InGaS3 (R32)
functional: HSE06@PBE
theoretical smallest direct gap: 1.552 eV
experiment: InGaS3 (P61): band gap 2.73 eV (imaging spectroscopic ellipsometry)